DFT results

Crystal, Space group, System, Theory, Remark, Result, experimental value
In₃GaAs₃P, No. 123, +2.4% (001) biaxial strain, LDA, -, DOS within ~0.2 eV of EF 0.592 states/eV per atom, -
InBi₂, No. 191, +1.6% axial strain in the [11̄00] direction, PBEsol, -, cell volume per atom 29.9 Å^3/atom, -
Al8C2S7O, Cm, +0.75% biaxial strain in the (010) plane, MS-PBEl, -, electron band mass 0.35 m_0, -
Ru₂B₃, No. 194, shear strain of +1.12% between the [112̄0] and [0001] directions, LDA, -, DOS within ~0.2 eV of EF 0.209 states/eV per atom, -
tetragonal lanthanum vanadate, No. 141, -1% axial strain in the [100] direction, SOGGA, -, computed band gap 2.97 eV, "LaVO4 (P21/c): optical gap 3.4 eV (roughly, from a Tauc plot that assumes an indirect gap, at room temperature, by diffuse reflectance, on a polycrystal)"
Ca₂AuO₂Cl, No. 166, +2% (0001) biaxial strain, rSCAN, -, electron band mass 0.60 m_0, -
Mn₂CrTiS₆, No. 146, -, r²SCAN, not the ground state, enthalpy of formation -1.12 eV atom⁻¹, -
Y₅ScSb₆, No. 12, "(001) in-plane biaxial strain of +1.5%, no out-of-plane cell relaxation", HLE17, -, computed band gap 0.00 eV, -